{"compound": "Zn7CdTe8", "space_group": "R3m", "system": "biaxial ε∥ = -1%, (0001) plane", "method": "PET-OMAD-S (machine-learned potential)", "volume [Å³ per atom]": 28.4}
{"compound": "Ni2CuO4", "space_group": "Fd-3m", "system": "biaxial ε∥ = +1.6%, (001) plane", "method": "DFT-PBEsol", "volume [Å³ per atom]": 9.5}
{"compound": "GaB2N2P", "space_group": "P3m1", "system": "pressure: 4 GPa", "method": "MACE-MPA-0 (machine-learned potential)", "volume [Å³ per atom]": 9.5}
{"compound": "TiWO5", "space_group": "Amm2", "system": "-3.6% biaxial strain in the (001) plane", "method": "DFT-PBEsol", "volume [Å³ per atom]": 12.4}
{"compound": "ZnCuO2", "space_group": "P4/nmm", "method": "rev-vdW-DF2", "volume [Å³ per atom]": 12.3}
{"compound": "CoSi2", "space_group": "Cmce", "method": "DFT-PBE", "volume [Å³ per atom]": 12.6, "observed": "CoSi2 (Fm-3m): volume = 12.87 Å³/atom (diffraction)"}
{"compound": "Ti3HfSi4", "space_group": "Pm", "system": "biaxial ε∥ = -1%, (001) plane", "method": "DFT-PBEsol", "volume [Å³ per atom]": 14.9}
{"compound": "MoW2GeSi5", "space_group": "Cm", "system": "biaxial ε∥ = -0.75%, (001) plane", "method": "DFT-PBE", "volume [Å³ per atom]": 13.8}
{"compound": "SnAlCr2Ti4", "space_group": "R-3m", "method": "SevenNet-l3i5 (machine-learned potential)", "volume [Å³ per atom]": 15.8}
{"compound": "sphalerite-type CdTe", "system": "biaxial ε∥ = -1.2%, (001) plane", "method": "SCAN", "volume [Å³ per atom]": 34.2, "observed": "unstrained CdTe (F-43m): volume = 34.01 Å³/atom (diffraction)"}
{"compound": "W8Ti2ZrHf", "space_group": "P3m1", "system": "biaxial ε∥ = +2.4%, (0001) plane", "method": "DFT-r2SCAN", "volume [Å³ per atom]": 18.3}
{"compound": "Pb3C2Ge", "space_group": "P3m1", "system": "pressure: 2 GPa", "method": "DFT (LDA)", "volume [Å³ per atom]": 20.8}
{"compound": "Zn3SSeTe", "space_group": "P3m1", "method": "DFT-PBE", "volume [Å³ per atom]": 24.3}
{"compound": "V2KCsF8", "space_group": "P4/nmm", "method": "PBE+U", "volume [Å³ per atom]": 16.4}
{"compound": "Ga2InAs3", "space_group": "I-4m2", "method": "DFT-PBEsol", "volume [Å³ per atom]": 24.5}
{"compound": "AuLi5Cl6", "space_group": "R3", "system": "+2.4% uniaxial strain along [0001]", "method": "DFT-PBE", "volume [Å³ per atom]": 22.0}